Computed values

crystal; space group; case; functional; remark; calculated band gap [eV]; lab value
Mg-Pd-Au compound Mg₄PdAu₂; -; (0001)-oriented film, about 15 Å thick (on the ordered crystal's own axes), with Ag for the outermost Mg; PBEsol; -; 0.00; -
Ga₃AlP₃As; Pmm2, orthorhombic; -; r2SCAN; -; 1.75; -
Ca-Ir-Zn compound CaIr₂Zn₄; I4/mmm, tetragonal; -; HSEsol; -; 0.00; -
AlSiCN; P3m1, trigonal; -; r2SCAN; -; 3.88; -
LaFe₂Si (lanthanum iron silicide); R3̄m, rhombohedral; (112̄0) face, 6.1 Å film; PBEsol+DMFT; -; 0.00; -
Sr₃SSe₂; P3̄m1, trigonal; (112̄0) face, 6.5 Å film; HISS; -; 2.30; -
Sc-Ti-Zn compound ScTi₂Zn₆; P6/mmm, hexagonal; -; HSE06; -; 0.00; -
YIrGe (yttrium iridium germanide); Pnma, orthorhombic; (110) face, 3.6 Å film; HSE06; -; 0.00; -
Cs₂SnBr₄I₂; I4/mmm, tetragonal; (100) face, 11.9 Å film; HSE06; -; 2.19; Cs2SnBr4I2 (alloy, Fm-3m): band gap = 1.63 eV (film, from diffuse reflectance spectra)
Ni-Au-Cu compound NiAu₅Cu₆; Cmmm, orthorhombic; (010) face, 17.5 Å film; PBEsol; -; 0.00; -
Zr-Pt-Ag compound ZrPt₆Ag; P4/mmm, tetragonal; -; SCAN+rVV10; -; 0.00; -
SrScAgTe₃ (strontium scandium silver telluride); Cmcm, orthorhombic; -; AM05; -; 0.28; -
Ca-Pt-Au-Al compound CaPtAuAl₂; Fmm2, orthorhombic; -; HSE06; -; 0.00; -
ZrMo₂B₄ (zirconium molybdenum boride); Immm, orthorhombic; (010) face, 8.2 Å film; HSE06; -; 0.00; -
Y₆In₂N (yttrium indium nitride); Fm3̄m, cubic; (111) face, 22.1 Å film; r2SCAN; -; 0.00; -
Fe₉Se₇S; F4̄3m, cubic; -; HSE06; doubtful; 0.00; -
Mg-Mo-Ir compound MgMo₄Ir₅; P4/mmm, tetragonal; (101) face, 11.0 Å film; HSE06; -; 0.00; -
NpOSe; P4/nmm; (100) surface, 5.7 Å film; r2SCAN; doubtful: the gap is so narrow that the bands may be crossed or inverted; 0.12; -
Ac₂S₂Te; P3̄m1, trigonal; -; HISS; -; 3.37; -
TiRuRhIn; F-43m; (110) surface, 4.4 Å film; N12; -; 0.00; -
Ba4Bi2O; I4mm; (100) surface, 5.2 Å film; HSE06; doubtful: the cells may differ in a second way, such as a distortion that only some of them made, so their differences needn't come from the stated change; 0.95; -
Sc3Rh2Sn; P4/mmm; -; PBEsol; -; 0.00; -
Mg-Y-Al compound MgYAl; P6₃/mmc, hexagonal; (101̄0) face, 4.4 Å film; HSE06; -; 0.00; -
Mg₆GeO₈; Fm3̄m, cubic; -; HSE06; -; 6.10; -
Cs-Rb-Hg compound Cs₃RbHg₄; P1, triclinic; -; HSE06; -; 0.00; -
HgCd₃S₄ (mercury cadmium sulfide); Amm2, orthorhombic; -; r2SCAN; -; 1.00; -
CaTl₂I₄ (calcium thallium iodide); C2/m, monoclinic; (100) face, 6.5 Å film; HSE06; -; 3.36; -
CsRb₂LaF₆ (cesium rubidium lanthanum fluoride); C2/m, monoclinic; (010) face, 7.0 Å film; HSEsol; -; 6.92; -
Pd-Cu-Zn compound Pd₆CuZn₂; Fmmm, orthorhombic; -; HSEsol; -; 0.00; -
KNaTl₂O₂ (potassium sodium thallium oxide); Cm, monoclinic; (010) face, 5.3 Å film; PBEsol; -; 0.79; -
Ba-La-Pd-Ga compound BaLaPd₂Ga₂; -; (112̄0)-oriented film, about 9 Å thick, with Sn for the outermost Ga; HSE06; -; 0.00; -
Mg-Pd-Zn compound MgPd₆Zn₅; Cmmm, orthorhombic; (010) face, 18.4 Å film; HSE06; -; 0.00; -